{"compound": "KCd6(P3O10)(P2O7)2", "space_group": "No. 11", "method": "DFT-r2SCAN", "cell volume per atom [Å³/atom]": 13, "observed": "volume 12.64 Å³/atom (293 K, diffraction)"}
{"compound": "Mg2BC", "space_group": "No. 194", "method": "r2SCAN+rVV10", "total magnetic moment per atom [Bohr magnetons per atom]": 0.0}
{"compound": "cubic scandium nitride", "method": "DFT-r2SCAN", "harmonic volumetric heat capacity at 298 K (r2SCAN) [MJ/(m³·K)]": 2.73}
{"compound": "Tl3ScF6", "space_group": "No. 148", "method": "DFT-r2SCAN", "static dielectric constant κ": 22}
{"compound": "NbW3", "space_group": "No. 225", "method": "PET-MAD, quasi-harmonic to first order, on a structure that the potential relaxed and DFT didn't", "α_L (directional avg., 300 K, ML potential) [10⁻⁶/K]": 5.5, "average linear CTE (300–1000 K, MLIP) [10⁻⁶/K]": 5.7, "Grüneisen parameter γ at 300 K (MLIP)": 1.38, "α_V K_T (300 K, ML potential) [MPa/K]": 3.31, "α_a(300 K) from a machine-learned interatomic potential [10⁻⁶/K]": 5.5, "linear thermal expansion coefficient along the b axis at 300 K from a machine-learned potential [10⁻⁶/K]": 5.5}
{"compound": "Cs2Pd3Se4", "space_group": "Fmmm", "method": "DFT-r2SCAN", "optical permittivity ε_opt": 6.82}
{"compound": "Ga2(CN2)3", "space_group": "No. 167", "method": "DFT-r2SCAN", "enthalpy of formation [eV atom⁻¹]": -0.1}
{"compound": "cubic strontium fluoride", "space_group": "No. 225", "method": "r2SCAN, of the electrons alone, at long wavelengths", "refractive index (RI)": 1.469, "Δn": 0.000, "observed": "refractive index 1.4316 (at 1319 nm)"}
{"compound": "antimony triiodide (SbI3)", "space_group": "No. 12", "method": "r2SCAN+rVV10", "calculated density [g/cm3]": 4.98, "cohesive energy [eV atom⁻¹]": 2.13, "observed": "SbI3 (R-3): density 4.85 g/cm³, cohesive energy 1.73 eV per atom (heats of formation)"}
{"compound": "PbLaLuS4", "space_group": "No. 62", "method": "PBEsol, of the electrons alone, at long wavelengths", "refractive index (RI)": 2.952, "Δn": 0.060}
{"compound": "LaRh2Ga2", "space_group": "No. 129", "method": "r2SCAN+rVV10", "current spin polarization (I_maj − I_min)/(I_maj + I_min) [%]": 0.0, "rms Fermi velocity [10⁵ m/s]": 4.70, "smallest unscreened plasma frequency for any polarisation direction [eV]": 2.73, "electron mean free path–resistivity product λρ_0 [10⁻¹⁶ Ω m²]": 17.0, "resistivity times electron mean free path along the axis where the product is smallest [10⁻¹⁶ Ω m²]": 13.8, "highest ρλ among the transport axes [10⁻¹⁶ Ω m²]": 31.9}
{"compound": "tin(II) monofluorophosphate (SnPO3F)", "space_group": "No. 1", "method": "DD-r2SCANH with spin-orbit coupling", "offset of the lowest direct gap above the band gap computed with DD-r²SCANH [eV]": 0.00}
{"compound": "YIrP", "space_group": "No. 109", "method": "DFT-r2SCAN", "enthalpy of formation [eV atom⁻¹]": -1.3}
{"compound": "CsKHfO3", "space_group": "No. 9", "method": "DFT-HSE06", "calculated bandgap [eV]": 5.3}
{"compound": "BaY2Se4", "space_group": "No. 62", "method": "DFT-r2SCAN", "optical permittivity ε_opt": 6.17}
{"compound": "RbMn2AuAs2", "space_group": "No. 139", "method": "r2SCAN+rVV10", "electron effective mass [mₑ]": 0.32}
{"compound": "AlSbO3", "space_group": "No. 148", "method": "derived from G₀W₀@r2SCAN", "calculated fundamental band gap from G₀W₀ [eV]": 4.98}
{"compound": "SrCaPt", "space_group": "No. 216", "method": "phonons alone in PBEsol, at 300 K", "electron MFP at 300 K [nm]": 40.1}
{"compound": "Ba2InTaO6", "space_group": "Fm-3m", "method": "DFT-r2SCAN", "remark": "without LO-TO splitting", "highest-frequency Γ mode without LO–TO splitting [cm-1]": 817}
{"compound": "NaNbBr3Cl5", "space_group": "No. 1", "method": "optB86b-vdW", "enthalpy of formation [eV atom⁻¹]": -1.2}
{"compound": "ordered W0.5Mo0.5Se2", "space_group": "No. 51", "method": "DFT-HSE06", "calculated minimum direct energy gap [eV]": 1.76, "observed": "W0.5Mo0.5Se2 (alloy, P63/mmc): smallest direct gap 1.56 eV (optical absorption at room temperature)"}
{"compound": "K2PbH2S3", "space_group": "No. 1", "method": "DFT-r2SCAN", "enthalpy of formation [eV atom⁻¹]": -0.8}
{"compound": "CdZnSi2O6", "space_group": "C2/c", "method": "G₀W₀@r2SCAN, before the exciton", "calculated QP gap E_g (G₀W₀, no e–h interaction) [eV]": 5.64}
{"compound": "LiTiIr2", "space_group": "P4/mmm", "system": "element: Ir", "method": "DFT-r2SCAN", "average screening-induced shift of the iridium 4f7/2 level [eV]": 0.24}